We ran PET-OMat-S (machine-learned potential) on PbSi5 (P-1) and found that its volume is 23.2 Å³ per atom.
We ran Vashishta (force field) on SiO2 (P1) (ε_biax = -3.6% in the (001) plane) and found that its volume is 16.0 Å³ per atom. In experiments on unstrained SiO2 (P1), the volume is 14.74 Å³/atom (diffraction).
When an isolated sheet of TaS2 (+2% in-plane biaxial strain) is calculated with DFT-PBEsol, the work function is 6.03 eV.
We ran PET-OMAD-S+D3(BJ) (machine-learned potential) on In4Se3S (P3m1) (remark: without LO-TO splitting) and found that its top optical phonon is 270 cm⁻¹.
When Ga6Al2TeSe7 (P3m1) is calculated with DFT (LDA), the mean electron mass is 0.12 electron masses.
When HfTi2N3 (C2/m) is calculated with DFT-PBE, the density is 8.461 g/cm³ and the mean distance to the nearest neighbour is 2.165 Å.
When PtNi3GeSi3 (Pm) is calculated with DFT-PBEsol, the shortest distance from Pt to its first shell of neighbours is 2.364 Å and the longest distance from Pt to its first shell of neighbours is 2.792 Å.
When NbCr4C5 (R-3m) is calculated with PET-OMat-S (machine-learned potential), the bulk modulus is 238 GPa.
We ran DFT-PBE on B1 LaAs (+0.5% axial strain in the [110] direction) (remark: doubtful) and found that its density of states within about 0.2 eV of the Fermi level is 0.102 states/eV per atom.
When a sheet of BiSbS3 (+3% biaxial strain in its plane) is calculated with PBEsol+D3(BJ), the hole mass (harmonic mean over directions) is 0.865 m_e, the energy relative to the unstrained cell is 13.54 meV/atom and the mean in-plane stress, positive in tension is 2.723 N/m.
When Y2ScInN4 (I4/mmm) (ε_biax = +2% in the (110) plane) is calculated with DFT-PBE, the lowest optical phonon at the zone centre (negative if imaginary) is 44.90 cm⁻¹.
We ran DFT (LDA) on CrO3 (Ama2) (ε_biax = +1.6% in the (010) plane) (remark: doubtful) and found that its mean electron mass is 5.44 electron masses.
We ran rev-vdW-DF2 on 2H-WS2 (P63/mmc) and found that its volume is 18.0 Å³ per atom. When it is measured, the volume is 17.68 Å³/atom (diffraction).
When orthorhombic InS (Pnnm) is calculated with GW (G0W0 from PBE), the computed band gap is 1.57 eV. Measurements on it find a band gap of 2.07 eV (β, orthorhombic, indirect).
When Hf4CN2 (Cmme) is calculated with DFT-PBEsol, the volume is 13.3 Å³ per atom.
We ran DFT-PBE on Ti2CN (Cm) and found that its volume is 9.8 Å³ per atom.